Formula, Space group, Case, measured, Method, Remark, Result
NbO₈Zr₃, No. 25, -, -, LDA, -, V/N 10.6 Å3/atom
rock-salt AgI, -, -, "AgI (P63mc): highest zone-centre phonon 112 cm⁻¹ (nanostructure, Raman scattering)", MS2, without LO-TO splitting, highest-frequency Γ mode without LO–TO splitting 64 1/cm
TiMoS2Se2, P3m1, -, -, GFN1-xTB (tight binding), doubtful: it relaxed to a cell whose proportions differ from the given one's by over 8%, density of states within about 0.4 eV of the Fermi energy 0.451 states/eV per atom
CrO₄Pb₂, No. 142, -, -, r2SCAN, -, net spin moment 0.00 μB/atom
RuCoPtSi6, Imm2, -0.5% biaxial strain in the (100) plane, -, CHGNet 0.3.0 (machine-learned potential), doubtful: it relaxed to a cell whose proportions differ from the given one's by over 8%, elastic strain energy 0.325 meV per atom; ⟨σ∥⟩ (tension positive) -0.761 GPa
CdMgO₄Zn₂, No. 156, [11̄00] axis strained uniaxially by -1%, -, CHGNet 0.3.0 (machine-learned potential), -, elastic strain energy 0.341 meV per atom; uniaxial stress σ (positive in tension) -0.794 GPa
L12 AuFe₃, -, -, -, PBEsol, -, elastic stiffness c12 161.3 GPa; elastic stiffness c44 113.2 GPa; maximum atom-resolved spin moment 2.549 Bohr magnetons; polycrystalline Poisson's ratio ν (Hill average) 0.327; longitudinal sound velocity vl (polycrystalline) 4.883 km/s; transverse sound velocity vt of the polycrystalline aggregate 2.475 km/s
LiYInP2, Pmmm, on the lattice of LiYAgP2, -, LAK, -, calculated electronic band gap 0.00 eV